Simulation summary

Formula; Space group; System; Method; Remark; Result; measured
w-boron nitride; P6₃mc, No. 186; -; DD-r²SCANH; -; "calculated largest Eg near the Fermi energy 7.436 eV; calculated E_gap (HOMO-LUMO) 7.436 eV"; BN (h-BN, P63/mmc): band gap = 5.97 eV (approximate)
LiBrF₄; I4̄, No. 82; S dopant on a Br site, 25% S substitution; DFT-HSE06; -; "calculated largest Eg near the Fermi energy 3.493 eV; calculated E_gap (HOMO-LUMO) 3.493 eV; M_tot per cell 1 μ_B; max. atomic spin moment ms 0.339 μ_B"; -
rhombohedral BaTiO3; R3m; -; RS-DDH; -; "calculated largest Eg near the Fermi energy 4.408 eV; calculated E_gap (HOMO-LUMO) 4.408 eV"; BaTiO3 (P4mm): band gap = 3.3 eV (n-type)
2H-tungsten disulfide; P6₃/mmc, No. 194; -; OFR2; -; "calculated largest Eg near the Fermi energy 1.075 eV; calculated E_gap (HOMO-LUMO) 1.075 eV"; band gap = 1.4 eV (bulk, indirect)
PdGeS3; C2/m; Pt substituting for Pd, 25% Pt; rVV10; -; "calculated largest Eg near the Fermi energy 0.973 eV; calculated E_gap (HOMO-LUMO) 0.973 eV"; -
Ga3AlAs3Sb; R3m; P substituting for As (site 2 of 3), 1 in 12; DFT-HSE06; -; "calculated largest Eg near the Fermi energy 0.702 eV; calculated E_gap (HOMO-LUMO) 0.702 eV"; -
rhombohedral AlBiO₃; R3c, No. 161; -; DFT-HSE06; -; "calculated largest Eg near the Fermi energy 4.230 eV; calculated E_gap (HOMO-LUMO) 4.230 eV"; -
sodium zinc oxide (Na₂ZnO₂); P2₁/c, No. 14; -; DFT-PBEsol; -; "calculated largest Eg near the Fermi energy 1.486 eV; calculated E_gap (HOMO-LUMO) 1.486 eV"; -
KTaO3; C2/m; Zr substituting for Ta, 1 in 6; SOGGA11-X; doubtful; calculated largest Eg near the Fermi energy 4.942 eV; undoped KTaO3 (perovskite, cubic, Pm-3m): band gap = 3.62 eV (286 K, second of two analyses, Faraday effect)
Y₂C₃N₆; R3̄c, No. 167; Ba dopant on an Y site, on 1 of 8 sublattice sites; DFT-HSE06; -; "calculated largest Eg near the Fermi energy 4.487 eV; calculated E_gap (HOMO-LUMO) 0.186 eV; M_tot per cell 1 μ_B; max. atomic spin moment ms 0.089 μ_B"; -
CsInBr3; P-1; -; DFT (LDA); -; "calculated largest Eg near the Fermi energy 2.538 eV; calculated E_gap (HOMO-LUMO) 2.538 eV"; -
CsSrSbBr6; P312; neutral Sb-on-Br antisite, 27-atom cell; RS-DDH; -; "calculated largest Eg near the Fermi energy 3.251 eV; calculated E_gap (HOMO-LUMO) 3.251 eV; M_tot per cell 2 μ_B; max. atomic spin moment ms 1.144 μ_B"; -
B₆P₅Sb; Cm, No. 8; neutral Cu interstitial, simulation box of 48 atoms; DFT-HSE06; -; "calculated largest Eg near the Fermi energy 1.170 eV; calculated E_gap (HOMO-LUMO) 0.000 eV"; -
ordered Hg₀.₂₅Zn₀.₇₅Te; Pmm2, No. 25; -; DFT-r2SCAN; -; "calculated largest Eg near the Fermi energy 1.032 eV; calculated E_gap (HOMO-LUMO) 1.032 eV"; -
monoclinic arsenic telluride; -; Be dopant on an As site (6-fold site), 8.33% Be substitution; DFT-HSE06; -; "calculated largest Eg near the Fermi energy 0.678 eV; calculated E_gap (HOMO-LUMO) 0.000 eV"; undoped As2Te3 (monoclinic, C2/m): band gap = 1.0 eV (0 K)
delafossite CuGaO2; R-3m; Au substituting for Ga, 25% Au; WC; -; "calculated largest Eg near the Fermi energy 0.593 eV; calculated E_gap (HOMO-LUMO) 0.593 eV"; undoped CuGaO2 (R-3m): band gap = 2.55 eV (powder, optical absorption)